Computed values

PBEsol predicts that SrNi2As2 [I4/mmm] (+3% biaxial strain in the (100) plane) has a frequency of the lowest Γ-point optical mode (negative values denote imaginary frequencies) of -60.74 1/cm. HSE06 predicts that Al4 Fe5 Si1 [P4/mmm] (remark: doubtful: the cell isn't fully relaxed) has an atomic volume of 12.6 Å3/atom. HSE06 gives In3 Ni2 Sn3 Sr2 [C2] an atomic volume of 24.4 Å3/atom. PBEsol predicts that O5 S1 Se1 Tl2 [P1] (lattice parameters set to Cs2SeSO5 values) has a frequency of the lowest Γ-point optical mode (negative values denote imaginary frequencies) of 17.55 1/cm. M11 predicts that Ga6 S1 Se5 [P3m1] has a calculated minimum direct band gap of 6.234 eV. r2SCAN+rVV10 gives ordered Sc0.5In0.25Ga0.25N [R3m] a calculated minimum direct band gap of 1.829 eV. r²SCAN gives La1 Pt2 Ti1 Zn1 [I-4m2] (+0.75% biaxial strain parallel to (100)) a frequency of the lowest Γ-point optical mode (negative values denote imaginary frequencies) of 75.84 1/cm. PET-OMat-S (machine-learned potential) gives rhombohedral barium metatitanate an atomic volume of 13.6 Å3/atom. Experimentally, it has a volume of 12.83 Å³/atom (diffraction). r2SCAN+D3(BJ) predicts that Zr3Ti3Te4 [Amm2] (+1% uniaxial strain along [100]) has a longest Ti bond length in the first coordination shell of 3.626 Å and an average lateral strain of -0.167 %. PBEsol predicts that Mn2FeZn [P4/mmm] has a net magnetization of 1.48 Bohr magnetons per atom. r2SCAN+D3(BJ) predicts that spinel cadmium aluminum oxide has a ⟨ε∞⟩ of 3.431, a long-wavelength refractive index n∞ averaged over polarisation directions of 1.852 and a signed birefringence (nε − nω) of 0.000. EV93 gives Ag3 As11 [Cm] a calculated band gap Eg of 0.59 eV. HSE06 predicts that Ga1 P3 Sb2 [R3] has an E_f of 0.19 eV atom⁻¹. PBEsol gives Ga1 Ni1 V4 [Cmmm] a frequency of the lowest Γ-point optical mode (negative values denote imaginary frequencies) of 17.50 1/cm. HSEsol gives TaPdRhAl [I4/mmm] an atomic volume of 14.3 Å3/atom. r2SCAN+D3(BJ)-ATM predicts that magnesium fluorotitanate [R-3] has an atomic volume of 12.7 Å3/atom. r²SCAN predicts that Bi1 Ge2 In1 Te5 [Cm] has a me* of 0.20 m0. HSE06 predicts that lanthanum yttriate [P21/m] has an E_f of -3.55 eV atom⁻¹. PBEsol predicts that K2 Nb1 O4 Rb1 [I-4] has a calculated density of 3.002 g/cm3, a mean distance to the closest neighbouring atom of 2.167 Å, a lattice parameter a of 5.660 Å, a unit-cell parameter c of 11.07 Å and an average nearest-neighbor distance at the 4-coordinate Rb site of 2.733 Å. MACE-MPA-0 (machine-learned potential) gives ordered TiGa0.5Al0.5 [Fm-3m] (remark: without LO-TO splitting) an ω_max(Γ) of 251 1/cm. LDA predicts that Nb1 Si1 Ta1 [Fmmm] has an atomic volume of 15.6 Å3/atom. optB86b-vdW gives Pd1 Si1 Sr1 [P63/mmc] a density of states N(E) averaged over approximately EF ± 0.2 eV of 0.946 states/eV per atom. GLLB-SC predicts that CaHgBr2 [R-3m] has a hole effective mass (harmonic mean over directions) of 2.006 m0. r2SCAN+rVV10 gives S2 Sn1 Zn1 [R3m] a hole effective mass (harmonic mean over directions) of 0.582 m0. GAM predicts that gamma-TiCu [P4/nmm] (+2.4% biaxial strain in the (100) plane, other dimensions held) (remark: without LO-TO splitting) has an ω_max(Γ) of 294 1/cm. PBEsol gives Al2 Hf1 In2 V2 [Imm2] a longitudinal sound velocity vl (polycrystalline) of 5.312 km s⁻¹, a speed of sound (shear waves, polycrystal) of 3.000 km s⁻¹ and an elastic-constant Debye temperature TD of 385.9 K. r²SCAN predicts that cerium oxyselenide [P-3m1] (lattice parameters set to Yb2O2Se values) has a frequency of the lowest Γ-point optical mode (negative values denote imaginary frequencies) of 122.2 1/cm. PET-OMAD-S (machine-learned potential) predicts that CuAu-ordered CuAlSe2 [P-4m2] has a C44 of 36.25 GPa, a Poisson's ratio from the Hill-averaged bulk and shear moduli of 0.335, a longitudinal sound velocity vl (polycrystalline) of 4.676 km s⁻¹, a speed of sound (shear waves, polycrystal) of 2.329 km s⁻¹ and an elastic-constant Debye temperature TD of 280.8 K. PBEsol gives C1 Hf2 N4 [P-3m1] (uniaxial [0001] strain of -1%) an atomic volume of 12.1 Å3/atom. r2SCAN+SOC predicts that β-PtAl has a density of states N(E) averaged over approximately EF ± 0.2 eV of 0.321 states/eV per atom. vdW-DF3-opt1 predicts that Cu1 Mg1 P1 [P-62m] has a density of states N(E) averaged over approximately EF ± 0.2 eV of 0.035 states/eV per atom. r²SCAN predicts that Pd4 Se1 [P-421c] (uniaxial [001] strain of +2.4%) has a frequency of the lowest Γ-point optical mode (negative values denote imaginary frequencies) of 65.96 1/cm.